First-principles data

## PtNiCuAl3 in P4mm
GGA-PBEsol results
bulk modulus B0: 165 GPa

## MgZrCuAg in F-43m
HSE results
electronic DOS in a window of about ±0.2 eV centered on the Fermi energy: 0.378 states/eV per atom
mean Fermi speed: 5.406 10⁵ m/s
shear modulus (VRH average): 42.47 GPa
modulus of elasticity (Hill average): 111.3 GPa
elastic stiffness constant C11: 133.2 GPa
elastic stiffness constant C12: 80.47 GPa

## W4SiC2P in P-6m2
GGA-PBEsol results
calculated E_gap: 0.00 eV

## CsNaCd2Sb2 in P-3m1
HSE results
calculated E_gap: 0.32 eV

## In2Al5N4As3 in Cm
GGA-PBEsol results
remark: without LO-TO splitting
maximum zone-center phonon frequency (no LO-TO splitting): 689 cm⁻¹

## Sr2IrZn in R3m
GGA-PBEsol results
remark: without LO-TO splitting
maximum zone-center phonon frequency (no LO-TO splitting): 215 cm⁻¹

## cubic spinel Ge2SiN4, (111) plane strained biaxially by +1%
r²SCAN results
energy difference ΔE with respect to the unstrained lattice: 4.021 meV/atom
mean in-plane normal stress in the tension-positive convention: 6.763 GPa

## In4Bi3P in P-43m
BLYP results
ΔEf: -0.11 eV per atom

## Cu3RhAl4 in Cmmm
BEEF-vdW results
calculated E_gap: 0.00 eV

## Sc4SbGaN2 in P-6m2
GGA-PBEsol results
ΔEf: -1.36 eV per atom

## Ni2In2SnSb in P-4m2, lattice fixed to that of Au2In2SnSb
r²SCAN results
c-axis resistivity–mean free path product: 23.16 10⁻¹⁶ Ω m²

## Pb3CdSeTe3 in Amm2
r²SCAN results
lowest optical-branch frequency at the BZ center (negative for an imaginary mode): 30.42 cm⁻¹

## Sc3GeSe2 in Immm, +3% uniaxial strain along [100]
r²SCAN results
lowest optical-branch frequency at the BZ center (negative for an imaginary mode): 112.7 cm⁻¹

## Cs2Rb2BeAs2 in R-3m
GGA-PBEsol results
elastic stiffness constant C33: 34.52 GPa
elastic stiffness constant C44: 3.51 GPa
highest Γ-point phonon frequency of the simulation cell: 767.9 cm⁻¹
polycrystalline Poisson's ratio ν (Hill average): 0.324
polycrystalline longitudinal elastic wave velocity vl: 2.518 km/s
polycrystalline transverse sound velocity: 1.286 km/s

## ZrTaGa in P4/nmm
GGA-PBEsol results
lowest optical-branch frequency at the BZ center (negative for an imaginary mode): 103.7 cm⁻¹

## YZrInGa in P4mm
SevenNet-l3i5 (machine-learned potential) results
volume: 22.5 Å³/atom

## CsKIn2Pb2 in P4mm, +3.38% shear strain between [100] and [001]
r²SCAN results
lowest optical-branch frequency at the BZ center (negative for an imaginary mode): 25.20 cm⁻¹

## skippenite (Bi2Se2Te) in R-3m, at a pressure of 1.5 GPa
r2SCAN+D3(BJ) results
volume: 29.6 Å³/atom
observed: Bi2Se2Te (R-3m) at ambient pressure: volume 29.43 Å³/atom (diffraction)

## Na2LiRhCl6 in R3, +0.8% uniaxial strain parallel to [0001]
r²SCAN results
static εr: 5.5

## ScHf2N3 in P-3m1
SOGGA results
ΔEf: -2.07 eV per atom

## InAu2AsS4 in P1, at 6 GPa
GGA-PBEsol results
remark: doubtful
lattice constant b: 5.920 angstrom

## TaAsSe in Pbcm
GGA-PBEsol results
ΔEf: -0.43 eV per atom

## SrIn2I4 in C2/m
r²SCAN results
minimum first-shell distance around In: 3.283 angstrom
maximum first-shell bond length around indium: 4.183 angstrom

## Na2LaBiS4 in P2/m, +0.5% uniaxial strain parallel to [100]
r²SCAN results
volume: 24.8 Å³/atom